Calculated properties

r2SCAN gives TcP (P-6m2) a ρ of 7.66 g cm⁻³, an E$_{compound}$ − E$_{competing}$ phases of 88 meV/atom, an atomisation energy per atom of 5.37 eV atom⁻¹ and an electronic density of states at the Fermi level N(E$_F$) of 0.45 per eV per atom.

r2SCAN predicts that RhIr8Pt (P4/m) has a ρ of 21.39 g cm⁻³, an E$_{compound}$ − E$_{competing}$ phases of 27 meV/atom, an atomisation energy per atom of 6.80 eV atom⁻¹ and an electronic density of states at the Fermi level N(E$_F$) of 1.02 per eV per atom.

r2SCAN gives ZrVO3(PO4) (P21/c) a net spin moment of 0.00 μB per atom.

r2SCAN gives half-Heusler LiZnP an electron effective mass m* of 0.33 m_0.

r2SCAN predicts that Tb$_3$Pd$_4$In (Im$\bar{3}$m, no. 229) has a ΔH$_f$ of -0.82 eV atom⁻¹.

r2SCAN gives LiCuO (F$\bar{4}$3m, no. 216) a ρ of 4.95 g cm⁻³, an E$_{compound}$ − E$_{competing}$ phases of 420 meV/atom and an atomisation energy per atom of 3.65 eV atom⁻¹.

vdW-DF3-opt2 gives SrAgBr (P4/nmm, no. 129) a ρ of 5.55 g cm⁻³, an E$_{compound}$ − E$_{competing}$ phases of 156 meV/atom and an electronic density of states at the Fermi level N(E$_F$) of 0.31 per eV per atom.

r2SCAN gives SrCuGe (P$\bar{6}$m2, no. 187) a ρ$_{el}$-ph (T = 300 K, lowest-resistivity direction) of 16.21 μΩ-cm, a ρ$_{max}$/ρ$_{min}$ over crystal directions of 7.05, a phonon contribution to the resistivity at 77 K (Ziman formula, r2SCAN meta-GGA) of 4.11 μΩ-cm, a temperature coefficient of the phonon-limited resistivity at 300 K in r2SCAN of 0.352 % per K, a r2SCAN Drude scattering time τ at 300 K of 9.4 fs and a r2SCAN plasma frequency of 4.78 eV.

r2SCAN predicts that PtCdIn (F$\bar{4}$3m, no. 216) has a cell volume per atom of 21.7 Å3/atom.

PBEsol, quasi-harmonic to first order predicts that Hf$_3$Al$_2$ (P4$_2$/mnm, no. 136) has an average linear thermal expansion coefficient from 300 to 1000 K calculated with PBEsol of 9.3 ×10⁻⁶ K⁻¹, a PBEsol coefficient of linear thermal expansion (CLTE) at 300 K, averaged over the three axes of 8.8 ×10⁻⁶ K⁻¹, a PBEsol Grüneisen parameter γ at 300 K of 1.54 and a (∂P/∂T)_V at 300 K from PBEsol of 3.16 MPa/K.

PBE, for the best-conducting or the mean polarisation gives SnNbS2 (R-3m) (wavelength: 633, thickness: 10) an energy ħω_pl of the lowest plasma resonance (highest-conductivity or mean polarisation) of 19.13 eV.

PBEsol gives IrBeSi (F$\bar{4}$3m, no. 216) a ρ of 9.22 g cm⁻³ and an electronic density of states at the Fermi level N(E$_F$) of 0.39 per eV per atom.

an independent-particle absorption spectrum (r2SCAN, shifted to HSE06's gap) gives Hg$_3$GeF$_6$ (P2/m, no. 10) (remark: by direct transitions alone, 0.49 eV above the indirect gap) an absorption onset (α = 1 μm⁻¹) of 1.79 eV.

HSE06 gives Tl2CdSnSe4 (I-42m) a theoretical band-gap energy of 1.23 eV. In the lab, it shows a band gap of 1.39 eV (optical).

r2SCAN+rVV10 gives Ag$_2$MgHfS$_4$ (P2/m, no. 10) a theoretical band-gap energy of 1.03 eV.

isotropic Eliashberg theory in r2SCAN predicts that YPdSi$_3$ (I4mm, no. 107) has a superconducting T$_c$ within the isotropic approximation to Eliashberg theory of 7.0 K.

a learned potential, quasi-harmonic to first order, on a structure that the potential relaxed and DFT didn't predicts that Pr$_2$MgAu$_5$Cd$_2$ (R$\bar{3}$m, no. 166) has a linear thermal expansion coefficient α$_c$ at 300 K calculated with a machine learning interatomic potential of 12.9 ×10⁻⁶ K⁻¹.

DD-r2SCANH with spin-orbit coupling predicts that Rb$_2$LiSeI (P4/nmm, no. 129) has a smallest vertical gap relative to the band gap E$_g$, both from DD-r2SCANH of 0.00 eV.

r2SCAN+rVV10 gives PbHgSiTe$_4$ (I$\bar{4}$, no. 82) a ρ of 6.94 g cm⁻³ and an atomisation energy per atom of 2.83 eV atom⁻¹.

r2SCAN+rVV10 gives LiCuZrS$_3$ (Cmcm, no. 63) a ρ of 3.98 g cm⁻³ and an atomisation energy per atom of 4.86 eV atom⁻¹.

r2SCAN+rVV10 predicts that NaAuSc$_2$O$_4$ (P$\bar{3}$m1, no. 164) has a cell volume per atom of 12.6 Å3/atom.

an independent-particle absorption spectrum (r2SCAN+rVV10, shifted to G0W0's gap) gives AlSbO$_3$ (R$\bar{3}$, no. 148) a theoretical absorption onset relative to the band gap of 0.83 eV.

r2SCAN+D4 gives GeO(SO$_4$) (C2/c, no. 15) a net spin moment of 0.00 μB per atom.

r2SCAN predicts that TlCl (I4$_1$/amd, no. 141) has an electronic part of the relative permittivity at the r²SCAN level of 4.74. Measurements on TlCl (CsCl type, Pm-3m) find an electronic permittivity of 5.1 (infrared reflectivity oscillator fit).

r2SCAN, of the electrons alone, at long wavelengths predicts that LiF (P42/mnm) has a refr. index of 1.341 and a birefringence δ of 0.002. Experimentally, LiF (Fm-3m) has a refractive index of 1.36 (at 3500 nm).

r2SCAN predicts that CaPdPtGe2 (I-4m2) has a theoretical band-gap energy of 0.00 eV.

r2SCAN gives Ba$_2$TaN$_3$ (C2/c, no. 15) a cell volume per atom of 20.3 Å3/atom.

r2SCAN predicts that CaNi$_2$B$_2$N (I4/mmm, no. 139) has a cell volume per atom of 10.4 Å3/atom.

r2SCAN predicts that LaTa2O5N (P4/mmm) has a clamped-ion dielectric permittivity ε(∞) of 5.81, a lowest optical phonon frequency of -71 cm^-1, a wavenumber of the highest vibrational mode at the Brillouin zone center with TO–LO splitting of 956 cm^-1, a largest principal refractive index of 2.49 and a largest principal Born effective charge of Ta of 9.91 e.

r2SCAN+D4 gives NbOBr$_2$ (P2, no. 3) a cell volume per atom of 25.0 Å3/atom.

r2SCAN, from the optical spectrum predicts that Sc$_2$PdPt (Fm$\bar{3}$m, no. 225) has a Drude plasma energy ħω_p of 6.07 eV.

HSE06 predicts that Hg$_2$AsI (Pmma, no. 51) has a theoretical band-gap energy of 0.99 eV.